Computed values

| Formula | Space group | Case | Method | Remark | Result | measured |
|---|---|---|---|---|---|---|
| monoclinic La2LuScO6 (lanthanum lutetium scandium oxide) | Pm, #6 | neutral oxygen vacancy (V_O) (site 4 of 6), 30 atoms/cell | GGA-PBEsol | - | calculated width of the largest electronic gap close to EF 2.568 eV; calculated E_LUMO − E_HOMO 0.430 eV | - |
| monoclinic BaSe2 (barium selenide) | C2/c, #15 | - | GGA-PBE | - | atomic volume 34 Å³/atom | volume = 33.10 Å³/atom (diffraction) |
| CsSbP2O8 | P-3 | neutral P vacancy, 36-atom cell | r2SCAN meta-GGA | - | net μ_spin per cell 1 μ_B; maximum atom-resolved spin moment 0.566 μ_B | - |
| tetragonal SrNbRu2Si2 (strontium niobium ruthenium silicide) | P4mm, #99 | bismuth atom occupying a silicon lattice site (Bi_Si) (site 2 of 2), doped with 12.5% bismuth | GGA-PBE | - | N(E) within ~0.4 eV of EF 0.644 states/eV per atom | - |
| orthorhombic perovskite SrZrO3 | Pnma, #62 | (100) face, film 8.7 angstroms in thickness | PW91 | doubtful: it includes the strain energy of another functional's geometry | specific surface energy 1.2 J/m^2 | - |
| rhombohedral SnSi3 (tin silicide) | R3m, #160 | (11-20) face, 6.1 Å slab, dangling bonds saturated with H | DFT-LDA | - | electron affinity (EA) 3.6 eV | - |
| CrNiTe2 | - | (11-20) film, about 8 Å thick | r2SCAN meta-GGA | doubtful | calculated band gap 0.0 eV | - |
| rhombohedral PtAuIn4 intermetallic | R-3m, #166 | (11-20) face, film 4.6 angstroms in thickness | GGA-PBEsol | - | N(E) within ~0.2 eV of EF 0.525 states/eV per atom | - |